Q: What does Boltzmann equation in r²SCAN give for monoclinic palladium diselenide?
A: The off-diagonal share of the lattice thermal conductivity at 300 K from r2SCAN Boltzmann transport is 1.00 %, the ratio of maximum to minimum directional lattice thermal conductivity at 300 K from the Boltzmann transport equation with the r2SCAN functional is 2.33, the minimum over directions of the lattice thermal conductivity κl at 300 K from r2SCAN Boltzmann transport is 4.92 W m⁻¹ K⁻¹, the mean relative phonon linewidth at 300 K (BTE, r2SCAN) is 0.60 % and the lattice thermal conductivity (κxx + κyy + κzz)/3 at 300 K in r2SCAN is 8.3 W m⁻¹ K⁻¹.
When PdSe2 (Pbca) is measured, the thermal conductivity is 9.4 W/(m K) (nanostructure, 9.6 nm, in the basal plane, 295 K, suspended thermal bridge).

Q: What does Boltzmann equation in r²SCAN+rVV10 give for MgBe4Se5 [P21, #4]?
A: The off-diagonal share of the lattice thermal conductivity at 300 K from r2SCAN Boltzmann transport is 0.75 %, the ratio of maximum to minimum directional lattice thermal conductivity at 300 K from the Boltzmann transport equation with the r2SCAN functional is 1.23, the lowest directional κL at 300 K (r2SCAN+vdW) is 21 W m⁻¹ K⁻¹, the mean relative phonon linewidth at 300 K (BTE, r2SCAN) is 0.46 % and the κl,avg (300 K, phonon BTE, r2SCAN) is 23.22 W m⁻¹ K⁻¹.